Benchmark for CsVI3 (P63/mmc)

Lattice constant a
- calculated, DFT (r2SCAN): 8.216 Å
- experiment: 8.124 Å (BaNiO3 type, 293 K, neutron powder diffraction)
- experiment: 8.1 Å (CsNiCl3 type)

Néel temperature
- calculated, r2SCAN+U+rVV10: 27 K
- experiment: 34.8 K (by neutron scattering)

Volume
- calculated, r2SCAN+U: 40.56 Å³/atom
- calculated, DFT-PBE: 40.85 Å³/atom
- calculated, PET-OMat-S+D3(BJ) (machine-learned potential): 38.12 Å³/atom
- calculated, r2SCAN+rVV10: 38.06 Å³/atom
- calculated, DFT-PBEsol: 37.65 Å³/atom
- calculated, PBE+U: 42.3 Å³/atom
- calculated, DFT (r2SCAN): 40.08 Å³/atom
- calculated, r2SCAN+U+rVV10: 38.53 Å³/atom
- calculated, HSE06+D3: 36.67 Å³/atom
- experiment: 38.72 Å³/atom (diffraction)

Lattice constant c
- calculated, DFT (r2SCAN): 6.943 Å
- experiment: 6.774 Å (diffraction)
- experiment: 6.77 Å (CsNiCl3 type)